DFT results

| Formula | Space group | Case | Method | Remark | Result | observed |
|---|---|---|---|---|---|---|
| hexagonal TiC | P6$_3$mc | - | PBE | - | density of states within about 0.2 eV of the Fermi level 0.124 states/eV per atom | - |
| corundum-type Ti$_2$O$_3$ | R$\bar{3}$c | (10$\bar{1}$0) in-plane biaxial strain of -1% | MACE-MPA-0 (machine-learned potential) | - | energy relative to the unstrained cell 1.280 meV/atom; mean in-plane stress, positive in tension -1.973 GPa | - |
| cubic SnCoNi$_2$ | F$\bar{4}$3m | - | PBE | not the ground state | density 9.353 g/cm³; mean distance to the nearest neighbour 2.572 Å; lattice constant a 5.939 Å; mean distance from the Co site to its 8 nearest neighbours 2.572 Å | - |
| Ge5SiN8 | Pm | +1% uniaxial strain along [010], other dimensions held | PBEsol | doubtful | hole mass (harmonic mean over directions) 1.606 m_e | - |
| Ba2SnTiO6 | P4mm | started as P4mm | SevenNet-0 (machine-learned potential) | - | energy of formation -2.69 eV/atom | - |
| Mo$_3$WO$_{12}$ | - | two-dimensional (2D) nanosheet, biaxially strained in plane by -1% | r2SCAN | doubtful | electron affinity 7.27 eV | - |
| VFe6Co5 | Cmmm | +2.25% shear strain between [100] and [010] | WC | doubtful | net moment 1.93 μB/atom | - |
| trigonal WSeTe | P$\bar{3}$m1 | - | PBE+rVV10L | - | volume 23.2 Å³/atom | - |
| orthorhombic SnGe$_7$ | Pmm2 | - | PBEsol | without LO-TO splitting | top optical phonon 276 cm-1 | Ge0.875Sn0.125 (alloy, diamond cubic, biaxially strained, Fd-3m): highest zone-centre phonon = 291.1 cm⁻¹ (film, 300 K, Raman spectroscopy) |
| 1T-TiSe$_2$ | - | -3.6% biaxial strain parallel to (0001), zero out-of-plane strain | r²SCAN+rVV10 | - | density of states within about 0.2 eV of the Fermi level 0.256 states/eV per atom; mean Fermi velocity 4.413 10⁵ m/s; energy relative to the unstrained cell 31.12 meV/atom; mean in-plane stress, positive in tension -6.196 GPa | - |
| monoclinic AlB$_2$N$_2$P | Cm | - | PET-OMat-S (machine-learned potential) | - | lowest optical phonon at the zone centre (negative if imaginary) -74.90 cm⁻¹ | - |
| InGa3Sb4 | I-42m | I-42m order | r2SCAN | - | energy of formation -0.22 eV/atom | - |
| Mg2HgIn2Sn | Pm | - | MACE-MPA-0 (machine-learned potential) | - | volume 24.6 Å³/atom | - |
| trigonal AlScYN$_3$ | P3m1 | uniaxial strain ∥ [1$\bar{1}$00]: -2.4% | LDA | - | volume 10.9 Å³/atom | - |
| InGaAlSb3 | P3m1 | - | PBE | - | volume 32.2 Å³/atom | - |
| NbMoAs2 | Pmm2 | +2% biaxial strain in the (010) plane | PET-OMAD-S (machine-learned potential) | - | energy relative to the unstrained cell 8.281 meV/atom; mean in-plane stress, positive in tension 3.874 GPa | - |